Simulation summary

Task: estimate the HSE06@PBE result for a two-dimensional structure of ZrPtS$_2$Se$_2$ (uniaxial ΔL/L$_0$ = +3% along the in-plane direction orthogonal to a shortest lattice vector).
Answer: calculated smallest direct gap 1.533 eV

Task: estimate the PET-OMAD-S (machine-learned potential) result for Pb$_3$C$_2$Ge (P3m1, No. 156).
Answer: shear modulus (VRH average) 20.15 GPa, Hill Young's modulus E$_H$ 54.40 GPa, C11 92.09 GPa, C12 44.64 GPa, C13 40.46 GPa and C33 108.7 GPa

Task: estimate the GFN1-xTB (tight binding) result for SnSi$_2$ (P3m1, No. 156).
Answer: cell volume per atom 25 Å^3/atom

Task: estimate the PBE result for VTaC$_2$ (P-6m2, No. 187).
Answer: enthalpy of formation -0.4 eV/atom

Q: What does SevenNet-l3i5 (machine-learned potential) give for SMoO$_6$ (P2$_1$/m, No. 11) (remark: without LO-TO splitting)?
A: The highest Γ-point phonon frequency is 1217 1/cm.

Q: What does MS2 give for diamond-cubic Ge (Fd-3m)?
A: The calculated band gap is 0.5 eV.

Q: What does PBE give for Sr$_2$TiRuO$_6$ (P4/mmm, No. 123)?
A: The enthalpy of formation is -2.5 eV/atom.

Task: estimate the LDA result for Sr$_3$ZrHfTiO$_9$ (Amm2, No. 38) (5 GPa).
Answer: cell volume per atom 13 Å^3/atom

Q: What does LDA give for TaNbP$_2$ (C2, No. 5) (-1% biaxial strain parallel to (010))?
A: The calculated band gap is 0.0 eV.

Q: What does PBE+D3(BJ)+SOC give for a two-dimensional structure of InTe?
A: The calculated smallest direct gap is 1.473 eV.

Task: estimate the PET-OMAD-S (machine-learned potential) result for a sheet of SnGeS2TeSe (+3% uniaxial strain in its plane, at right angles to a shortest lattice vector, other dimensions held).
Answer: strain energy 6.589 meV atom⁻¹ and in-plane uniaxial stress (+ tensile, − compressive) 1.761 N/m

Q: What does LDA give for a two-dimensional structure of SnTe?
A: The ionisation energy is 4.1 eV.

Q: What does PBEsol give for AgIn$_2$ (Fm-3m, No. 225) (remark: without LO-TO splitting)?
A: The highest Γ-point phonon frequency is 132 1/cm.

Measurements on HGaO2 (α, Pnma) find an optical gap of 5.27 eV (direct allowed transition, sol-gel dip-coated film on quartz, UV-VIS absorption).
Task: estimate the optB88-vdW result for beta-HGaO$_2$ (-1% biaxial strain parallel to (001)).
Answer: calculated smallest direct gap 3.570 eV

Task: estimate the SCC-DFTB+LJ (tight binding) result for a two-dimensional structure of C (ε$_{biax}$ = +1.6% in plane).
Answer: strain energy 22.35 meV atom⁻¹ and mean in-plane stress (σ$_{xx}$ + σ$_{yy}$)/2 (negative in compression) 8.101 N/m

Task: estimate the r2SCAN result for Sc$_3$Y$_2$Al$_3$N$_8$ (Cm, No. 8) (-2.4% biaxial (010) strain at constant perpendicular cell length).
Answer: hole effective mass (harmonic mean over directions) 0.646 mₑ, strain energy 19.55 meV atom⁻¹ and half-trace of the in-plane stress tensor (compression negative) -11.79 GPa

Q: What does LDA give for B$_2$NP (P-6m2, No. 187) (1 GPa)?
A: The average electron effective mass is 0.10 mₑ.

Task: estimate the MACE-MPA-0 (machine-learned potential) result for NbVNi6 (C2/m) (-2% uniaxial strain along [001]).
Answer: strain energy 2.422 meV atom⁻¹ and uniaxial stress σ (positive in tension) -3.109 GPa

Q: What does HSE06 give for a two-dimensional structure of SnS$_2$ (constrained to the WS$_2$ lattice) (remark: doubtful: this k-mesh is coarse for a metal)?
A: The work function Φ is 5.3 eV.

Task: estimate the PET-OMat-S (machine-learned potential) result for Ba$_3$CaMn$_4$O$_{12}$ (P-3m1, No. 164) (remark: not the ground state).
Answer: C44 49.54 GPa

Q: What does PET-OMat-S (machine-learned potential) give for BaLi$_2$SnSe$_4$ (I-42m, No. 121) (remark: without LO-TO splitting)?
A: The highest Γ-point phonon frequency is 286 1/cm.

Task: estimate the PBE+D3(BJ) result for Mg4CdS5 (R3m).
Answer: hole effective mass (harmonic mean over directions) 0.635 mₑ

Task: estimate the PET-OMAD-S (machine-learned potential) result for SnSi4C5 (P3m1) (+1.6% biaxial strain in the (0001) plane).
Answer: frequency of the lowest Γ-point optical mode (negative values denote imaginary frequencies) 99.27 1/cm

Q: What does MACE-MPA-0 (machine-learned potential) give for a two-dimensional structure of V$_2$MoO$_8$ (+0.5% uniaxial strain along the shortest lattice vector)?
A: The strain energy is 0.152 meV atom⁻¹ and the in-plane uniaxial stress (+ tensile, − compressive) is 0.313 N/m.

Q: What does PBEsol give for NaZnP (P4/nmm, No. 129) (under uniaxial strain of +3% in the [001] direction)?
A: The average lateral strain is -0.485 %.

Task: estimate the rigid-ion Morse (force field) result for MgZn3O4 (Pmm2) (at 5 GPa).
Answer: cell volume per atom 11 Å^3/atom

In experiments on unstrained WO3 (P21/c), the volume is 13.24 Å³/atom (diffraction).
Q: What does PBE give for monoclinic WO$_3$ (P2$_1$/c, No. 14) (under uniaxial strain of -0.8% in the [100] direction)?
A: The cell volume per atom is 14 Å^3/atom.

Q: What does PET-OMat-S (machine-learned potential) give for InAl$_3$N$_2$P$_2$ (Pm, No. 6)?
A: The elastic Debye temperature θ$_D$ is 512.8 K.

Task: estimate the PBEsol result for ScBi$_2$GaO$_6$ (R-3, No. 148).
Answer: ε(0) 56

Task: estimate the PET-OMat-S (machine-learned potential) result for Ti$_3$Hf$_2$C$_2$N$_3$ (I4/mmm, No. 139) (+0.8% biaxial strain parallel to (001)).
Answer: cell volume per atom 11 Å^3/atom

Task: estimate the PBEsol result for Hf$_2$ZrTiO$_8$ (I-42m, No. 121).
Answer: cell volume per atom 11 Å^3/atom

Task: estimate the LDA result for MgSnN$_2$ (P3m1, No. 156) (constrained to the MgGeN$_2$ lattice).
Answer: shear modulus (VRH average) 42.02 GPa, Hill Young's modulus E$_H$ 119.0 GPa, C11 331.3 GPa, C12 215.3 GPa and C13 178.4 GPa